EuBN2 (R-3c): theory against experiment

Density
- measured: 6.79 g/cm³ (trigonal, X-ray density)
- calculated, r2SCAN: 6.66 g/cm³

Volume
- measured: 11.67 Å³/atom (293 K, diffraction)
- calculated, r2SCAN: 11.9 Å³/atom